Crystal, Space group, Theory, Result, measured
orthorhombic titanium(III) oxychloride, "Pmmn, #59", r2SCAN+D3, c33 33.7 GPa; c44 13.3 GPa; c66 50.6 GPa, -
β-brass (CuZn), -, PBE+D3, c33 144 GPa; c44 102 GPa; c66 102 GPa, "C44 = 82 GPa (B2, single crystal, 298 K)"
orthorhombic lithium gallate, "Pna21, #33", DFT (LDA), c33 165 GPa; c44 51.4 GPa; c66 51.8 GPa, -
LaRu4P12, Im-3, HSEsol, c33 348 GPa; c44 121 GPa; c66 121 GPa, -
hexagonal hafnium diboride, -, DFT-HSE06, c33 479 GPa; c44 279 GPa; c66 288 GPa, -
quartz-type gallium arsenate, -, RPBE, c33 79.3 GPa; c44 30.6 GPa; c66 18.7 GPa, "C33 = 103.5 GPa (single crystal, Brillouin spectroscopy), C44 = 30.7 GPa (single crystal, Brillouin spectroscopy), C66 = 19.1 GPa (by Brillouin spectroscopy, on a single crystal)"
B20 cobalt monosilicide, "P213, #198", RPBE, c33 348 GPa; c44 116 GPa; c66 116 GPa, "C44 = 115.9 GPa (single crystal, 300 K)"
orthorhombic cobalt monophosphide, -, DFT-r2SCAN, c33 328 GPa; c44 109 GPa; c66 121 GPa, -
CsTi3Bi5, P6/mmm, rev-vdW-DF2, c33 24.0 GPa; c44 12.2 GPa; c66 24.7 GPa, -
alpha-thallium, -, BEEF-vdW, c33 41.0 GPa; c44 6.0 GPa; c66 3.5 GPa, "C33 = 54.9 GPa (hexagonal, single crystal, 298 K), C44 = 7.2 GPa (hexagonal, single crystal, 298 K), C66 = 2.7 GPa (hexagonal, single crystal, 298 K)"
Ca3Fe2O12Si3 garnet, -, BLYP, c33 229 GPa; c44 69.7 GPa; c66 69.7 GPa, "C44 = 85 GPa (andradite, garnet, single crystal, 298 K, 96 mol% andradite)"
tetragonal HgIn2Te4, "I-42m, #121", vdW-DF-cx, c33 38.8 GPa; c44 19.0 GPa; c66 24.2 GPa, "C33 = 44.7 GPa (defect stannite, single crystal, ultrasonic pulse superposition), C44 = 21.4 GPa (defect stannite, single crystal, 77 K, ultrasonic), C66 = 24.1 GPa (defect stannite, single crystal, ultrasonic pulse superposition)"
rutile GeO2, P42/mnm, DFT-PBEsol, c33 536 GPa; c44 142 GPa; c66 244 GPa, "C33 = 599.4 GPa (single crystal, ultrasonics), C44 = 161.5 GPa (single crystal, ultrasonics), C66 = 258.4 GPa (rutile structure, 298 K)"
zircon-type bismuth vanadate, -, DFT-PBE, c33 261 GPa; c44 34.6 GPa; c66 11.0 GPa, -
corundum-type V2O3, R-3c, B3LYP, c33 344 GPa; c44 89.9 GPa; c66 97.3 GPa, "C33 = 332 GPa (trigonal, single crystal, 293 K, ultrasonic), C44 = 80 GPa (high-temperature metallic phase, 273 K)"
monoclinic Ni3Sn4, "C2/m, #12", rVV10, c33 150 GPa; c44 55.0 GPa; c66 41.6 GPa, -
AlO(OH), Pmn21, vdW-DF2, c33 213 GPa; c44 87.5 GPa; c66 99.3 GPa, -
LiSAF (LiSAF), -, vdW-DF2, c33 96.1 GPa; c44 42.9 GPa; c66 31.1 GPa, -
hP12-WB2, P63/mmc, vdW-DF-cx, c33 701 GPa; c44 227 GPa; c66 224 GPa, -
monoclinic neodymium phosphate, "P21/c, #14", r2SCAN+D4, c33 212 GPa; c44 58.7 GPa; c66 55.5 GPa, -
tetragonal holmium phosphate, "I41/amd, #141", DFT (LDA), c33 405 GPa; c44 81.4 GPa; c66 20.0 GPa, -
cubic niobium, "Im-3m, #229", rVV10, c33 241 GPa; c44 26.1 GPa; c66 26.1 GPa, "C44 = 29 GPa (bcc, single crystal, 300 K, adiabatic)"
rock-salt lead telluride, "Fm-3m, #225", HSEsol, c33 129 GPa; c44 16.4 GPa; c66 16.4 GPa, "C44 = 13 GPa (rock salt, 300 K)"
titanium tin carbide MAX phase, "P63/mmc, #194", B3LYP, c33 258 GPa; c44 82.7 GPa; c66 89.0 GPa, -
β-FeB, Pnma, revTPSS, c33 559 GPa; c44 220 GPa; c66 230 GPa, -
CdSb-type zinc monoantimonide, -, optB86b-vdW, c33 90.1 GPa; c44 19.0 GPa; c66 31.5 GPa, -
chalcopyrite copper gallium sulfide, "I-42d, #122", vdW-DF-cx, c33 114 GPa; c44 49.5 GPa; c66 50.0 GPa, -
cubic zirconium dodecaboride, "Fm-3m, #225", optB88-vdW, c33 436 GPa; c44 250 GPa; c66 250 GPa, C44 = 265 GPa (low-temperature measurement)
hcp scandium, "P63/mmc, #194", rev-vdW-DF2, c33 105 GPa; c44 31.5 GPa; c66 33.1 GPa, "C33 = 107 GPa (295 K, measured values compiled by Hearmon), C44 = 27.7 GPa (295 K, measured values compiled by Hearmon), C66 = 26.8 GPa (hcp, single crystal, 298 K)"
rock-salt ytterbium monosulfide, "Fm-3m, #225", DFT (LDA), c33 221 GPa; c44 43.6 GPa; c66 43.6 GPa, -
α-tin selenide, "Pnma, #62", DFT-PBE, c33 28.3 GPa; c44 28.2 GPa; c66 11.5 GPa, -
cubic terbium nitride, "Fm-3m, #225", DFT-r2SCAN, c33 344 GPa, -